Calculated properties

ScTaO4 in C2/c; hybrid DFT (HSE06); computed widest gap near the Fermi level 5.392 eV; computed gap between filled and empty levels 5.392 eV
SnGeSe2 in Pmn2_1; PBE+rVV10L (remark: doubtful); computed widest gap near the Fermi level 0.646 eV; computed gap between filled and empty levels 0.646 eV
GaAs; SCAN; computed widest gap near the Fermi level 0.692 eV; computed gap between filled and empty levels 0.692 eV [experiment: band gap 1.43 eV (zincblende)]
MgCd3Te4 in P3m1, neutral tellurium vacancy (V(Te)) (site 2 of 4), 32-atom supercell; rVV10; computed widest gap near the Fermi level 0.805 eV; computed gap between filled and empty levels 0.805 eV
β-Si3N4; vdW-DF-cx; computed widest gap near the Fermi level 4.202 eV; computed gap between filled and empty levels 4.202 eV [experiment: Si3N4 (amorphous): band gap 5.0 eV (approximate value)]
In3Ga2AlN6 in Cm; r²SCAN+rVV10; computed widest gap near the Fermi level 1.048 eV; computed gap between filled and empty levels 1.048 eV
Hf3GeO8 in P-43m; TASK; computed widest gap near the Fermi level 5.737 eV; computed gap between filled and empty levels 5.737 eV
Al6P5As in P3m1, neutral aluminum vacancy (V(Al)) (site 3 of 6), 48-atom supercell; DFT (LDA) (remark: doubtful: the moment doesn't fit the electron count, so bands are partly filled on this k-mesh); computed widest gap near the Fermi level 0.551 eV; computed gap between filled and empty levels 0.000 eV
Pb3Ti2SnO9 in Pm, neutral oxygen vacancy (V(O)) (site 5 of 9), 30-atom supercell; vdW-DF-C09; computed widest gap near the Fermi level 0.995 eV; computed gap between filled and empty levels 0.729 eV
Hf2SnSiO8 in I-4m2; DFT-PBE; computed widest gap near the Fermi level 3.368 eV; computed gap between filled and empty levels 3.368 eV
Ge3Si3N8 in Pm; PW91; computed widest gap near the Fermi level 3.325 eV; computed gap between filled and empty levels 3.325 eV
BiSb3SeTe5 in Cm, titanium substituting for antimony (Ti(Sb)) (site 3 of 3), substitution level 1/9; rev-vdW-DF2; computed widest gap near the Fermi level 0.237 eV; computed gap between filled and empty levels 0.000 eV
MgO, neutral oxygen vacancy (V(O)), 32-atom supercell; HSE06@PBE; computed widest gap near the Fermi level 4.188 eV; computed gap between filled and empty levels 4.188 eV [experiment: undoped MgO (Fm-3m): band gap 7.77 eV]
Sb2SSeI2 in Pmc2_1; r²SCAN+D4; computed widest gap near the Fermi level 1.581 eV; computed gap between filled and empty levels 1.581 eV
Ga2AlAs2Sb in Cm; HSE06@PBE; computed widest gap near the Fermi level 1.125 eV; computed gap between filled and empty levels 1.125 eV
eskolaite (Cr2O3), phosphorus substituting for oxygen (P(O)), substitution level 1/24; DFT (r2SCAN); computed widest gap near the Fermi level 0.889 eV; computed gap between filled and empty levels 0.832 eV [experiment: undoped Cr2O3 (R-3c): band gap 3.3 eV (crystalline)]
Ba2SrO3 in P-3m1, neutral Cu interstitial, 24-atom cell; DFT-PBE; computed widest gap near the Fermi level 1.990 eV; computed gap between filled and empty levels 0.000 eV
ScPb2TaO6 in Amm2; PBE0; computed widest gap near the Fermi level 4.573 eV; computed gap between filled and empty levels 4.573 eV
GeSi5N8 in Pm, neutral Si vacancy (site 4 of 5), 28-atom cell; AM05 (remark: doubtful: the moment doesn't fit the electron count, so bands are partly filled on this k-mesh); computed widest gap near the Fermi level 3.223 eV; computed gap between filled and empty levels 0.000 eV
MoSSe in P-3m1; hybrid DFT (HSE06); computed widest gap near the Fermi level 1.103 eV; computed gap between filled and empty levels 1.103 eV [experiment: MoSSe (P3m1): optical gap 1.68 eV (film, 1 layer, photoluminescence)]
AlCl3, neutral Al-on-Cl antisite in a sheet, 32-atom cell; DFT-PBEsol; computed widest gap near the Fermi level 2.219 eV; computed gap between filled and empty levels 1.650 eV
hexagonal LiIO3, neutral iodine vacancy (V(I)), 30-atom supercell; HSE06@PBE (remark: doubtful); computed widest gap near the Fermi level 3.136 eV [experiment: undoped LiIO3 (P63): band gap 4.37 eV (298 K)]
KNa4Cl5 in Immm, neutral hydrogen interstitial (H(i)), 30-atom supercell; DFT-PBE; computed widest gap near the Fermi level 2.092 eV; computed gap between filled and empty levels 2.092 eV
Sn3GeO8 in Pmmm, antimony substituting for tin (Sb(Sn)) (site 3 of 3), substitution level 1/6; DFT-PBEsol; computed widest gap near the Fermi level 0.233 eV; computed gap between filled and empty levels 0.000 eV
beta-Ge3N4, silicon substituting for germanium (Si(Ge)), substitution level 1/12; optB86b-vdW; computed widest gap near the Fermi level 2.221 eV; computed gap between filled and empty levels 2.221 eV
Ge5SiN8 in R-3m, bismuth substituting for germanium (Bi(Ge)) (4-fold site), substitution level 1/10; PBE0 (remark: doubtful: the moment doesn't fit the electron count, so bands are partly filled on this k-mesh); computed widest gap near the Fermi level 0.756 eV; computed gap between filled and empty levels 0.000 eV; net spin moment of the cell 0.556 μB; largest spin moment on one atom 0.100 μB
ZnS in Cm, neutral sulfur vacancy (V(S)) (site 5 of 5), 30-atom supercell; HSE06@PBE; computed widest gap near the Fermi level 2.927 eV; computed gap between filled and empty levels 2.927 eV [experiment: undoped ZnS (phase not stated): band gap 3.54 eV (298 K)]
Cd2SeTe in R3m, neutral Te vacancy, 28-atom cell; PBE0@PBE; computed widest gap near the Fermi level 2.252 eV; computed gap between filled and empty levels 2.252 eV
ScAlN2 in P3m1, oxygen substituting for nitrogen (O(N)) (site 2 of 6), substitution level 1/18; DFT (LDA); computed widest gap near the Fermi level 3.028 eV; computed gap between filled and empty levels 0.000 eV
half-Heusler LiZnP, lead substituting for lithium (Pb(Li)), substitution level 1/16; DFT-PBEsol; computed widest gap near the Fermi level 1.044 eV; computed gap between filled and empty levels 0.000 eV [experiment: undoped LiZnP (half-Heusler, F-43m): band gap 2.04 eV]
Al4TeSeS2 in P3m1; hybrid DFT (HSE06); computed widest gap near the Fermi level 1.054 eV; computed gap between filled and empty levels 1.054 eV
LiCH3S3 in Pna2_1, neutral hydrogen vacancy (V(H)) (site 3 of 3), 64-atom supercell; PBE+D3(BJ); computed widest gap near the Fermi level 1.709 eV; computed gap between filled and empty levels 0.582 eV